Calculated properties

- rhombohedral BaTiO3 [R3m], -1.5% uniaxial strain along [0001]: RPBE volume 13.8 Å³/atom [measured: unstrained BaTiO3 (R3m): volume 12.84 Å³/atom (diffraction)]
- layered double perovskite BaLaCo<sub>2</sub>O<sub>6</sub>, +3% shear strain between [001] and [110]: PBE calculated band gap 0.00 eV